a learned potential, harmonic, on a structure that the potential relaxed and DFT didn't run on Al4Se3S2 (space group C2/m), element: Al finished: MLIP-predicted lowest ω_opt(Γ) (< 0 if imaginary) = 100 cm^-1, maximum phonon frequency at Γ from a machine-learned interatomic potential (no NAC) = 376 cm^-1, phonon ω_min over cell-doubling q (ML potential, < 0 if imaginary) = 45 cm^-1, wavenumber of the largest imaginary mode from a machine-learned force field (written as negative, 0 if absent) = 0 cm^-1, highest phonon frequency from a machine-learned interatomic potential = 404 cm^-1, average phonon frequency from a machine-learning interatomic potential = 203 cm^-1
r²SCAN run on vanadium oxide V₈O (space group No. 136) finished: electrical resistivity due to phonon scattering at 300 K in the direction of highest conductivity (r²SCAN plus any spin-orbit coupling correction) = 24.46 μΩ-cm
r2SCAN+U run on Na₂MnS₂O₈ (space group No. 15) finished: magnetization M = 0.00 μB/atom
r2SCAN+U run on Mn2CrSbO6 (space group R3) finished: V/N = 11.3 Å^3/atom; vs measured: Mn2CrSbO6 (P21/c): volume = 10.63 Å³/atom (300 K, diffraction)
r2SCAN+rVV10 run on strontium manganese sulfide Sr₂MnS₃ (space group No. 62) finished: G-modulus = 31 GPa, tensile modulus = 78 GPa
HSE run on sodium iridium oxide Na₄IrO₄ (space group No. 87), temperature: 300 finished: relative contribution of four-phonon processes to the scattering of heat-carrying modes at 300 K, from the Boltzmann transport equation with HSE06 = 17.8 %, phonon mean free path at which the normalized cumulative κ_L reaches 0.5 (BTE with HSE06, T = 300 K) = 16.1 nm
r²SCAN run on NbCoLaCaO₆ (space group No. 7) finished: G-modulus = 65 GPa, tensile modulus = 171 GPa
r²SCAN run on Li3ScMg4 (space group Im-3m) finished: magnetization M = 0.11 μB/atom
Boltzmann equation in PET-MAD, on a structure that the potential relaxed and DFT didn't run on CaFe2O4-type Co₂CaO₄, temperature: 300, grain: 20 finished: off-diagonal share of the lattice thermal conductivity at 300 K in an MLIP-based BTE calculation = 2.00 %, 4ph share of the total scattering rate of heat-carrying phonons at 300 K (phonon BTE with an ML potential) = 3.0 %, phonon mean-free-path at a normalised accumulated thermal conductivity of 0.5 at 300 K (Peierls–Boltzmann equation, ML interatomic potential) = 65.1 nm, MLIP lattice thermal conductivity in the a direction at 300 K from the phonon BTE = 16.99 W/mK, κ_ph,b (300 K, MLIP + BTE) = 47.32 W/mK, lattice thermal conductivity κ_L in the c direction at 300 K from the phonon BTE with a machine learning interatomic potential = 19.88 W/mK
r2SCAN+U, with HSE06's ε∞ run on hetaerolite (zinc manganite) finished: highest Γ-point phonon frequency including LO–TO splitting = 727 cm^-1
r²SCAN run on Sn2Te5 (space group R-3m) finished: ρ = 6.19 g/cc, energy relative to the most stable decomposition products = 35 meV/atom, cohesive energy of the solid = 2.67 eV per atom, density of states at the Fermi level = 0.13 per eV per atom
r²SCAN run on intermetallic Sc₂Mo (space group No. 63) finished: max. atomic moment = 0.87 Bohr magnetons, spontaneous magnetization = 0.00 T, magnitude of the spin polarization at the Fermi level = 0.00 %, lowest energy among non-FM spin configurations, referenced to FM = -16 meV per magnetic atom